DFT results

| Crystal | Space group | System | measured | Method | Remark | Result |
|---|---|---|---|---|---|---|
| CoSn(BO3)2 | R-3 | - | - | GGA-PBE | - | volume 10 Å³/atom |
| RbMo3O8 | P-3m1 | - | - | HSE | - | calculated Eg^dir 2.26 eV; mass density 3.71 g cm⁻³ |
| Cu3O4 | P4/m, #83 | - | - | r²SCAN | - | mass density 4.84 g cm⁻³; cohesion energy 3.93 eV/atom |
| KNO3 | Pmmn | - | KNO3 (Pnma): cohesive energy = 1804.1 kJ/mol (298 K); KNO3 (α, Pnma): density = 2.11 g/cm³ (289 K) | GGA-PBE | - | mass density 2.20 g cm⁻³; ΔE vs. competing phases 27 meV atom⁻¹; cohesion energy 4.09 eV/atom |
| BiNbSiO6 | P312 | - | - | DD-r2SCANH with spin-orbit coupling | - | lowest direct band-to-band transition energy minus band gap in DD-r2SCANH 0.13 eV |
| InEu | Pm-3m, #221 | - | - | r²SCAN | - | mass density 7.25 g cm⁻³; ΔE vs. competing phases 15 meV atom⁻¹; cohesion energy 2.88 eV/atom; total density of states (TDOS) at EF 0.90 per eV per atom |
| ScNaCs2H6 | Fm-3m, #225 | - | - | r²SCAN | - | magnetization M 0.0 μ_B/atom |
| CsLuZn3Te5 | R3m | - | - | r²SCAN | - | volume 32 Å³/atom |
| RbNaB2F8 | P-3, #147 | - | - | r²SCAN | - | mass density 2.63 g cm⁻³; ΔE vs. competing phases 8 meV atom⁻¹; cohesion energy 4.94 eV/atom |
| SrBeGe | P63/mmc | - | - | r²SCAN | - | volume 22 Å³/atom |
| Cs4Cu2O3 | Cc | - | - | r²SCAN | - | O p-orbital contribution to the top of the valence band 45 %; Cu-d weight at the VB edge 48 % |
| NaH2Cl | P63/mmc, #194 | - | - | HSE | - | calculated Eg^dir 6.48 eV |
| TlCs2AsCl6 | Fm-3m, #225 | - | - | r²SCAN | - | volume 33 Å³/atom |
| TlPdF3 | P63/mmc | - | - | r²SCAN | - | volume 17 Å³/atom |
| ScNdSi | I4/mmm, #139 | - | - | GGA-PBE | - | volume 24 Å³/atom |
| Ga2MnNaO5 | C2/m, #12 | - | - | r2SCAN+U | - | formation energy -2.1 eV/atom |
| CaCu5-type Ni5Y | - | - | density = 7.76 g/cm³ (CaCu5 type, X-ray density from lattice constants) | r²SCAN | - | mass density 7.99 g cm⁻³; ΔE vs. competing phases -36 meV atom⁻¹; cohesion energy 4.86 eV/atom; total density of states (TDOS) at EF 0.72 per eV per atom |
| perovskite KCuF3 | I4/mcm | - | - | r²SCAN | - | mass density 4.00 g cm⁻³; cohesion energy 3.87 eV/atom |
| LiNd2IrO6 | P21/c | - | - | GGA-PBE | 4f levels left out | calculated energy band gap 0.0 eV |
| CoF4 (cobalt(IV) fluoride) | C2/c, #15 | - | - | r2SCAN+U | - | mass density 3.75 g cm⁻³; ΔE vs. competing phases 35 meV atom⁻¹ |
| NaBiTi2O6 | P4mm | - | - | r²SCAN | - | volume 12 Å³/atom |
| VPSe3 (vanadium phosphorus triselenide) | R-3, #148 | - | - | HSE06+D3 | - | calculated Eg^dir 2.79 eV; mass density 5.05 g cm⁻³ |
| BiLaOSe2 | P4/nmm, #129 | - | - | HSE | - | calculated Eg^dir 1.02 eV |
| ULu2CaN4 | I4/mmm, #139 | - | - | r²SCAN | - | volume 14 Å³/atom |
| CoCrB | Pnma, #62 | no spin | - | r²SCAN | - | bulk modulus K 318 GPa |
| ZrZnN2 | Pna21, #33 | - | - | r²SCAN | - | magnetization M 0.0 μ_B/atom |
| Tc6Li8O25 | P1, #1 | - | - | r²SCAN | - | mass density 3.37 g cm⁻³; ΔE vs. competing phases 37 meV atom⁻¹; cohesion energy 4.89 eV/atom |
| LiCaP | P4/nmm | - | - | an optimally tuned hybrid (PBE-based) | - | calculated difference between the minimum direct gap and the fundamental gap with the optimally tuned hybrid functional 0.08 eV; tuned short-range exact-exchange mixing parameter 26.4 %; Wannier spread Ω of the orbital used for tuning 3.07 Å² |
| RhSb3 | Im-3 | - | formation enthalpy = -135.2 kJ/mol (powder, high-temperature direct synthesis calorimetry) | r²SCAN | - | formation energy -0.4 eV/atom |
| CrBaAs | P4/nmm, #129 | - | - | r²SCAN | - | formation energy -0.8 eV/atom |
| Ni2Th3S2 | R-3m, #166 | no spin | - | r²SCAN | - | volume 22 Å³/atom |
| La(OH)3·5H2O | Cm, #8 | compare: mixture | - | LDA against the same mixture | - | LDA energy relative to the mixture of competing phases -1 meV atom⁻¹ |